Calculated properties

| crystal | space group | system | measured | method | remark | result |
|---|---|---|---|---|---|---|
| Br | Fmmm | pressurized to 2 GPa | Br (Cmce) at ambient pressure: volume = 32.99 Å³/atom (170 K, diffraction) | rev-vdW-DF2 | - | volume 29.2 Å^3/atom |
| In2TeSSe | Cc | - | - | r²SCAN | doubtful: two programs disagree under PBEsol | density 4.393 g/cc |
| Ru4Ti | I4/m | - | - | PET-MAD-S 1.6 (machine-learned potential) | - | lowest ω_opt(Γ) (< 0 if imaginary) 119.2 cm^-1 |
| BaFeO3 | Pm-3m | - | saturation moment per atom = 0.7 μB (cubic perovskite, powder, in a saturating field, magnetisation) | r²SCAN | - | magnetization M 0.80 μB per atom |
| Sc4GaInN6 | Cm | - | - | r²SCAN | - | average nearest-neighbor distance at the 4-coordinate Sc site 2.144 angstrom |
| WO2F2 | Pmc21 | - | - | HSE06+BSE | - | lowest direct exciton binding energy 1.927 eV; n_BSE(589 nm) 1.795 |
| AgLi2Cl3 | Immm | - | - | GGA-PBEsol | - | lowest ω_opt(Γ) (< 0 if imaginary) -105.2 cm^-1; ε∞ (isotropic average) 3.710; directionally averaged long-wavelength refractive index 1.926 |
| ordered Cd0.2Zn0.8O | R3m | - | - | r²SCAN | without LO-TO splitting | top zone-centre optical mode 586 cm^-1 |
| PtSrGe3 | I4mm | - | - | RPA@r2SCAN | - | E_f -0.59 eV/atom |
| ZnCdMg2O4 | R-3m | - | - | v2-sregTM | - | electron effective mass m* 0.27 m_e |
| Ga2InZr | I-4m2 | - | - | MS1 | - | volume 18.7 Å^3/atom |
| GaInCdTe2S2 | P1 | - | - | AM05 | - | electron effective mass m* 0.14 m_e |